Computed values

We ran PET-OMat-S (machine-learned potential) on NbP$_2$Ta (space group C2) (-0.5% biaxial strain in the (010) plane) and found that its average volume per atom is 16 Å^3/atom.

When Hf$_2$N$_5$NbTi$_2$ (space group I4mm) is calculated with DFT-PBEsol, the electronic density of states near the Fermi level (within about 0.2 eV) is 0.349 states/eV per atom.

When BaSrRu2O6 (space group Fm-3m) is calculated with DFT-PBEsol, the theoretical density is 7.080 g/cc, the mean NN distance is 2.135 Å, the lattice constant a is 7.888 Å and the mean distance between the ruthenium site and the 6 closest atoms is 1.972 Å.

When GaInSeTe (space group R3m) is calculated with PBEsol+D3(BJ), the E$_{form}$ is -0.3 eV atom⁻¹.

When Ba$_3$C (space group P6$_3$/mcm) (-1% biaxial strain in the (0001) plane) is calculated with DFT-PBE, the electronic density of states near the Fermi level (within about 0.2 eV) is 0.928 states/eV per atom.

In the lab, unstrained NiO (NaCl type, rhombohedrally distorted, R-3m) shows an ordered moment of 1.8 μB (for Ni). We ran DFT-PBEsol on NiO (space group R-3m) (-2.4% biaxial strain in the (11-20) plane) and found that its maximum spin magnetic moment on a single atom is 1.246 μB, its energy difference ΔE with respect to the unstrained lattice is 10.29 meV atom⁻¹ and its half-trace of the in-plane stress tensor (compression negative) is -7.753 GPa.

As measured, Ga (Cmce) has a volume of 19.59 Å³/atom (diffraction). We ran RPBE+D3 on Ga-I and found that its average volume per atom is 20 Å^3/atom.

When CdGa2Se4 (I-4) is measured, the volume is 25.28 Å³/atom (diffraction). When CdGa$_2$Se$_4$ (space group Fmm2) is calculated with DFT-PBEsol, the average volume per atom is 25 Å^3/atom.

We ran DFT-PBEsol on Co$_2$Nb (space group P$\bar{3}$m1) (on the lattice of VCo2) and found that its magnetization M is 0.6 μ_B/atom.

When K2TaNbO6 (space group P4/mmm) (at 8 GPa) is calculated with DFT-PBEsol, the average volume per atom is 12 Å^3/atom.

When AgHf$_2$ (space group I4/mmm) is calculated with RPBE, the average volume per atom is 21 Å^3/atom.

We ran PET-OMat-S (machine-learned potential) on monoclinic P$_2$W (-2.25% uniaxial strain along [100], other dimensions held) and found that its energy difference ΔE with respect to the unstrained lattice is 8.640 meV atom⁻¹ and its σ (uniaxial, tension positive) is -8.566 GPa.

When AsClF4Sn4 (space group Cm, No. 8) (at p = 4.5 GPa) is calculated with DFT (LDA), the average volume per atom is 17 Å^3/atom.

We ran Stillinger-Weber (force field) on Cd$_3$Se$_4$Zn (space group P3m1) and found that its average volume per atom is 26 Å^3/atom.

We ran DFT-r2SCAN on Cr$_8$NaO$_{13}$ (space group R$\bar{3}$) and found that its maximum spin magnetic moment on a single atom is 2.820 μB.

Experimentally, unstrained AlO3Y (hexagonal, P63/mmc) has a = 3.678, c = 10.52 Å. Experimentally, unstrained AlO3Y (perovskite, Pnma) has a density of 5.37 g/cm³ (single crystal). When hexagonal AlO$_3$Y (-2.4% uniaxial strain along [1-100]) is calculated with DFT-r2SCAN, the lattice constant a is 3.395 Å, the lattice parameter c is 11.49 Å, the theoretical density is 4.674 g/cc, the mean NN distance is 1.923 Å, the shortest center-to-vertex distance in the Y coordination polyhedron is 2.233 Å and the d$_{max}$ from Y to its first coordination shell is 2.248 Å.

When bcc Pd is calculated with AM05, the electronic density of states near the Fermi level (within about 0.2 eV) is 1.234 states/eV per atom, the Fermi velocity averaged over the Fermi surface is 4.949 10⁵ m/s and the relative energy vs. the I4/mmm polymorph is 3.23 meV atom⁻¹.

When GeSSe (space group P1) is calculated with PBE+D3(BJ) (remark: doubtful: it includes the strain energy of another functional's geometry), the E$_{form}$ is -0.3 eV atom⁻¹.

We ran PBE+D3(BJ) on Li2TaNbAs2Cl2 (space group P-6m2) and found that its average volume per atom is 16 Å^3/atom.

We ran rSCAN on CGe$_3$Pb$_2$Si$_2$ (space group Amm2) and found that its electronic density of states near the Fermi level (within about 0.2 eV) is 0.278 states/eV per atom.

In the lab, O3SrTi (Pm-3m) shows a volume of 11.91 Å³/atom (diffraction). We ran PBE+rVV10L on O$_3$SrTi (space group P4mm) and found that its average volume per atom is 12 Å^3/atom.

Experimentally, O2Ti (Pbca) has a band gap of 3.2 eV (brookite, direct). We ran HSEsol on brookite O$_2$Ti (space group Pbca) and found that its calculated minimum vertical band gap is 3.807 eV.

We ran DFT-r2SCAN on a 2D sheet of MoSSe (remark: doubtful) and found that its EA is 4.4 eV.

We ran PET-OMat-S (machine-learned potential) on IrSi$_2$Ti (space group Pmmm) and found that its E$_{form}$ is -0.5 eV atom⁻¹.